Within r²SCAN, KAgO (space group I4/mmm) (+3% shear strain between [110] and [001]) is found to have a ⟨dNN⟩ of 2.261 Å, a shortest Ag–X distance (X in the first shell) of 2.052 Å and a longest Ag–neighbour distance in the first coordination sphere of 2.052 Å.

CsCl-type TiRu was studied in GGA-PBE, where its N(E) within ~0.2 eV of EF equals 0.259 states/eV per atom, its average electron speed at the Fermi level equals 7.054 10⁵ m/s, its Drude plasma energy ħω_p averaged over directions equals 4.766 eV and its mean ρ0 × λ over crystal directions equals 15.22 10⁻¹⁶ Ω m².

Sc2O3 (space group P-3m1) was studied in HSE, where its calculated direct band gap equals 5.670 eV. When Sc2O3 (Ia-3) is measured, the band gap is 5.7 eV.

Within PET-OMat-S (machine-learned potential), Hg4S2SeTe (space group P3m1) (remark: without LO-TO splitting) is found to have a top zone-centre optical mode of 240 1/cm.

Within GGA-PBE, an ultrathin sheet of ordered In0.5Ga0.5Se (remark: doubtful) is found to have an ionization potential (IP) of 5.98 eV.

B2 AlNi (space group Pm-3m) (+4.5% biaxial strain in the (111) plane) was studied in WC, where its N(E) within ~0.2 eV of EF equals 0.449 states/eV per atom and its average electron speed at the Fermi level equals 6.954 10⁵ m/s.

Within GGA-PBEsol, Cs2AuBiBr6 (space group P4/mmm) (remark: doubtful) is found to have a N(E) within ~0.2 eV of EF of 0.149 states/eV per atom.

Within HSE, Sr2ScBiO6 (space group P4/mmm) (remark: doubtful: the step to a band edge, which was taken from another method's bands, may not hold here) is found to have a calculated direct band gap of 0.642 eV.

Within GGA-PBEsol, Co2SnBi (space group P21) (at 4 GPa) is found to have a N(E) within ~0.2 eV of EF of 1.054 states/eV per atom.

ordered W0.75Mo0.25Se2 (space group Pmm2) (at 3 gigapascals) was studied in GLLB-SC (remark: doubtful), where its average electron effective mass equals 0.68 m₀.

Si3N4 (space group Fd-3m) (with the lattice vectors of Ge3N4) was studied in GGA-PBEsol (remark: without LO-TO splitting), where its top zone-centre optical mode equals 726 1/cm. Experiment gives unstrained Si3N4 (P63/m) a highest zone-centre phonon of 1047 cm⁻¹ (Raman).

GeSnO3 (space group Pm-3m) was studied in GGA-PBEsol, where its isotropic shear modulus μ (Hill approximation) equals 73.84 GPa, its E_VRH equals 191.5 GPa, its elastic constant C11 equals 304.8 GPa, its elastic constant C12 equals 82.77 GPa and its elastic constant C44 equals 55.90 GPa.